Calculated properties

PBEsol, Reuss's bound at 300 K gives Zr₃B₅C (space group #189) a Reuss lower bound on the bulk modulus at T = 300 K from GGA-PBEsol of 247 GPa.
r2SCAN+rVV10 predicts that TlIrO₃ (space group #194) has a mass per unit volume of 9.69 g/cm³, a decomposition energy (negative if stable) of 234 meV per atom, an energy of cohesion of 4.39 eV/atom and an electronic DOS g(E_F) of 0.57 per eV per atom.
LDA predicts that Cs₂CrF₆ (space group #139) has an inverse absorption coefficient α⁻¹ at 30.4 nm from time-dependent density functional theory of 31.7 nm, an inverse absorption coefficient α⁻¹ at 58.4 nm from time-dependent density functional theory of 11.4 nm, a reflectivity at 30.4 nm (TDDFT) of 0.39 %, a reflectivity at 58.4 nm (TDDFT) of 4.6 % and an optical penetration depth at 30.4 nm divided by that at 58.4 nm of 2.8.
r²SCAN predicts that Lu₂Pd₂In (space group #127) has a mass per unit volume of 10.82 g/cm³, a decomposition energy (negative if stable) of -14 meV per atom, an energy of cohesion of 4.76 eV/atom and an electronic DOS g(E_F) of 0.45 per eV per atom.
r²SCAN predicts that MgPdAs (space group #62) has a net magnetization of 0.0 μ_B/atom.
r2SCAN+rVV10 predicts that Hg3AsS4Cl (space group P31c) has a net magnetization of 0.0 μ_B/atom.
r²SCAN gives Rb₂Cd₂Si₂O₇ (space group #162) a formation energy per atom of -2.3 eV/atom.
HSE06+D3 predicts that Sb2S2BrCl (space group Pmc21) has a formation energy per atom of -0.6 eV/atom.
HSE06 predicts that Mg₆Al₆Ge₄S₁₉ (space group #6) has a computed E_gap of 2.6 eV.
PBEsol gives Lu₂Ir₂Al (space group #71) a formation energy per atom of -0.9 eV/atom.
Boltzmann equation in PET-MAD, on a structure that the potential relaxed and DFT didn't predicts that Na₃AgO₂ (space group #72) (temperature: 300) has a mean LTC at 300 K (phonon Boltzmann equation, machine-learned force field) of 4.32 W m⁻¹ K⁻¹, a maximum directional lattice thermal conductivity κ_lat at T = 300 K (BTE with MLIP force constants) of 4.81 W m⁻¹ K⁻¹, a LTC in the most thermally resistive direction at 300 K from the phonon Boltzmann equation with MLIP force constants of 3.61 W m⁻¹ K⁻¹, a highest-to-lowest directional ratio of lattice thermal conductivity κ_l at 300 K obtained by solving the BTE with a machine learning potential (MLP) of 1.33, a mean lattice contribution to the thermal conductivity at 300 K with all elements monoisotopic (Boltzmann equation, machine-learnt potential) of 4.33 W m⁻¹ K⁻¹ and a mean relative phonon linewidth at 300 K (BTE, machine-learning potential) of 3.4 %.
r2SCAN+D4 gives Hg₃Sb₂F₁₂ (space group #2) a computed E_gap of 2.5 eV.
r²SCAN gives LiCa₂AgAs₂ (space group #26) a conduction-band density of states effective mass of 0.60 m0, an electron effective mass in the lightest direction of 0.32 m0, an effective electron mass m_n* in the direction of largest mass of 1.23 m0, a vertical energy gap from the conduction band edge to the next band up of 0.74 eV, a DOS effective mass m_d* for holes of 0.38 m0 and a hole effective mass in the lightest direction of 0.14 m0.
r2SCAN+rVV10 gives CuAlGeSe₄ (space group #82) a cell volume per atom of 23 Å³/atom.
r²SCAN gives Li₃PdHF₂ (space group #160) an electron-phonon resistivity at 300 K of 39 micro-ohm cm.
r2SCAN+rVV10 predicts that Tl₅Te₃ (space group #140) has a formation energy per atom of -0.3 eV/atom. Experiment gives Tl5Te3 (I4/mcm) a formation enthalpy of -220 kJ/mol (experimental value quoted from earlier work).
r2SCAN+D4 gives RhOCl (space group #59) a cell volume per atom of 16 Å³/atom.
r2SCAN+rVV10 gives ordered AsTeI₀.₅Br₀.₅ (space group #156) a net magnetization of 0.0 μ_B/atom.
r2SCAN+rVV10 predicts that IrAsS (space group #31) has a cell volume per atom of 17 Å³/atom.
HSE06 with spin-orbit coupling gives yellow HgI₂ (space group #36) a difference between the minimum direct gap and the fundamental gap (HSE06+SOC) of 0.20 eV and a valley splitting at the valence band maximum (HSE06) of 0.000 meV.
r²SCAN predicts that rhombohedral KIO3 (space group R3m) has an electronic dielectric constant of 3.41, a lowest zone-center optical phonon frequency of 86 cm-1 and a highest zone-centre vibrational frequency including the LO shift of 807 cm-1.
PBEsol, at 300 K with vibrations predicts that CaPdH₂ (space group #123) has a mean atomic volume at T = 300 K from the PBEsol functional with lattice vibrations of 12.07 Å³/atom.
r2SCAN+U predicts that double perovskite Tl₂NiMnO₆ has a mass per unit volume of 9.34 g/cm³ and a decomposition energy (negative if stable) of 25 meV per atom.
an independent-particle absorption spectrum (r2SCAN+rVV10, shifted to HSE06's gap) predicts that Ca₂ZnN₂ (space group #139) has an ε_∞ (IPA) of 5.68, a long-wavelength birefringence in the independent-particle approximation of 0.492, a static refractive index in the independent-particle approximation of 2.38, a variation of the optical absorption onset with polarisation of 0.04 eV and a computed absorption onset offset E_onset − E_g of 0.98 eV.
rev-vdW-DF2 gives NeIn (space group #164) a formation energy per atom of 0.1 eV/atom.
HSE06 predicts that LiMgInTeO₆ (space group #146) has a cell volume per atom of 11 Å³/atom.
G0W0 with spin-orbit coupling gives Ga3Si2HSe3 (space group P-3m1) a computed E_gap of 2.4 eV.
rev-vdW-DF2 predicts that rutile PtO₂ (space group #136) has a cell volume per atom of 11 Å³/atom.
PBEsol gives MgPdH (space group #198) an electron-phonon resistivity at 300 K of 20 micro-ohm cm.
r²SCAN gives Al₃Ge₅Si₂As₂ (space group #156) a computed E_gap of 0.0 eV.
r2SCAN+rVV10 predicts that Zn₁₄As₂S₁₇ (space group #8) has a formation energy per atom of -0.8 eV/atom.
HSE06 predicts that Rb₂W₄O₁₃ (space group #3) has a computed minimum direct band gap of 3.97 eV and a computed E_g (with SOC) of 3.28 eV.